Computed values

Within PBE, a (110) film of CoNiAl2 (about 8 Å thick) is found to have a density of states within about 0.2 eV of the Fermi level of 0.623 states/eV per atom.
Within r2SCAN, NaCl-type scandium monosulfide(110) surface (thickness t = 5.5 Å) is found to have a surface energy of 1.10 J/m2.
Within TPSS, CuAu-I-type GaSb0.5As0.5 (remark: doubtful: it includes the strain energy of another functional's geometry) is found to have an energy of mixing from GaAs and GaSb in the F-43m structure of 31.05 meV/atom.
Within PBE, KGdOSe(11-20) surface (space group R3m, #160) (thickness t = 5.8 Å) is found to have a net magnetic moment of 1.75 μB/atom.
Within PBEsol, ordered In0.75Al0.125Ga0.125P0.25Sb0.75 (space group Imm2, #44) is found to have an energy of mixing from In3GaPSb3 and In3AlPSb3 in the Amm2 structure of 0.259 meV/atom.
Within LDA, the (11-20) surface of In2GaAlN4 (space group P3m1) (5.1 Å film) is found to have an ionization energy of 5.52 eV.
An atomically thin sheet of tantalum disulfide was studied in PBEsol, where its work function equals 5.16 eV.
Within non-SCC DFTB+LJ (tight binding), an atomically thin sheet of 3R-molybdenum disulfide (N = 3 layers) is found to have a mean electron effective mass of 0.60 m_e.
Within PBE, neutral Ge_Si in SiGe5 (space group I-4m2, #119) (in the germanium-rich limit, using a cell of 30 atoms) (remark: doubtful: it includes the strain energy of another functional's geometry) is found to have a formation energy of 0.13 eV.
Li3AlGa2S3Se3(010) surface (space group Cm, #8) (thickness t = 16.5 Å) was studied in r2SCAN, where its ionization energy equals 5.70 eV.
Within PBE+D3, InAl2P3(11-20) surface (space group P3m1, #156) (thickness t = 5.9 Å) (remark: doubtful: it includes the strain energy of another functional's geometry) is found to have a surface energy of 0.98 J/m2.
An atomically thin sheet of VCrCl6 was studied in HSE06 (remark: doubtful: it includes the strain energy of another functional's geometry), where its energy of mixing from CrCl3 and VCl3 as such sheets equals 71.95 meV/atom.
Within r2SCAN, the (010) surface of MnFe2Co (space group Imm2) (4.0 Å film) (remark: doubtful) is found to have a density of states within about 0.2 eV of the Fermi level of 0.894 states/eV per atom and a spin polarisation near the Fermi level of -70.75 %.
Within PET-OMAD-S (machine-learned potential), Zn2SeTe (space group P3m1) is found to have a shear modulus (Hill average) of 24.81 GPa, a Young's modulus (Hill average) of 64.66 GPa, an elastic constant C11 of 90.33 GPa, an elastic constant C12 of 41.37 GPa, an elastic constant C13 of 30.62 GPa and an elastic constant C33 of 107.0 GPa.
Sr substituting for Sc (site 2 of 2) in YSc2AlN4 (space group P2/m) (1 in 8) was studied in PBE (remark: doubtful: the cells may differ in a second way, such as a distortion that only some of them made, so their differences needn't come from the stated change), where its lattice constant a equals 5.680 Å, its lattice constant b equals 3.213 Å, its lattice constant c equals 5.724 Å and its change in volume per atom equals 3.774 %.
Within PBEsol, AgI (space group F-43m) is found to have a volume of 33.5 Å³/atom. Measurements on AgI (F-43m) find a volume of 34.31 Å³/atom (diffraction).
CoNiAs2(11-20) surface (space group P-3m1, #164) (thickness t = 5.4 Å) was studied in PBE, where its work function equals 4.86 eV.
Na2TaNbS6 (space group R3) was studied in PBEsol, where its formation energy equals -0.92 eV/atom.
A neutral P vacancy (next to 2 Al and 2 Ga) in GaAl3P3As (space group Cm) (under -1% of biaxial strain in the (001) plane (on the ordered crystal's own axes), 32-atom cell) was studied in PBEsol, where its mean outward shift of the defect site's first shell of neighbours equals -0.238 Å and its largest shift of a host atom equals 0.574 Å.
Within LDA, 4H-zinc sulfide(11-20) surface (space group P63mc, #186) (thickness t = 7.6 Å) is found to have an electron affinity of 3.62 eV. In the lab, ZnS (zincblende, F-43m) shows an electron affinity of 3.9 eV.
The (11-20) surface of CuPt-ordered InGaSb2 (space group R3m) (4.5 Å film) was studied in LDA, where its electron affinity equals 3.89 eV.
Within PBEsol, a (100) film of Ti2SiGe (about 7 Å thick (on the ordered crystal's own axes), with Pt for the outermost Ti) is found to have a work function of 4.95 eV.
ordered BeZn2Te1.5Se1.5 (space group Cm, #8) was studied in PBE, where its calculated band gap equals 1.46 eV.
ordered Hf0.75Zr0.25O2 (space group P1, #1) was studied in MACE-MPA-0 (machine-learned potential), where its formation energy equals -3.68 eV/atom.
Within PBE, titanium dioxide(001) surface (space group Pnma, #62) (thickness t = 18.0 Å) (remark: doubtful: it includes the strain energy of another functional's geometry) is found to have a surface energy of 0.65 J/m2. Experimentally, TiO2 (rutile, P42/mnm) has a mean surface energy of 2.2 J/m² (calorimetry).
Within LDA, SiGeO4 (space group I41md) is found to have an energy of mixing from SiO2 and GeO2 in the P42/mnm structure of 23.04 meV/atom.
Within LDA, neutral V_C in HfNbCN (space group R3m, #160) (28-atom simulation cell, with respect to the elemental phases) (remark: doubtful: it includes the strain energy of another functional's geometry) is found to have a formation energy of 1.76 eV.
Within PBEsol, Pb_Ga in ordered Sc0.25Ga0.5Al0.25N (space group P-42m, #111) (1/8 substitution) is found to have a substitution energy of 3.63 eV.
Within PBEsol, ZrTi2N3(110) surface (space group I4/mmm, #139) (thickness t = 8.7 Å) is found to have a surface energy of 1.45 J/m2.
Within PW91, ordered Cd0.5Zn0.5Te(11-20) surface (space group R3m, #160) (thickness t = 4.5 Å) is found to have an electron affinity of 3.22 eV.
BiSbS3 (space group R3m) was studied in HSE06, where its calculated smallest direct gap equals 0.818 eV.
Within rev-vdW-DF2, an atomically thin sheet of PbSnS3 is found to have a lattice constant a of 3.800 Å, a lattice constant b of 6.570 Å, a mean distance to the nearest neighbour of 2.643 Å, a height between the outermost atoms of 7.196 Å and a mean distance from S to its 3 nearest neighbours of 2.644 Å.